DFT results

PBEsol run on Rh₂AgGa₂ in P4/mbm finished: V/N = 14.5 Å3/atom
HSE06 run on InGaS3 in P61 finished: lattice constant a = 6.784 angstrom, length of lattice vector c = 18.12 angstrom; vs lab value: a = 6.6, c = 17.9 Å (hexagonal, single crystal, 100 K, single-crystal X-ray diffraction)
SCAN+rVV10 run on ordered In₀.₂₅Al₀.₇₅P₀.₅Sb₀.₅ in P3m1 finished: average electron effective mass = 0.22 mₑ
HSE06+D3 run on Hf4ZrS8Te2 in C2/m finished: calculated direct gap E_g,dir = 0.694 eV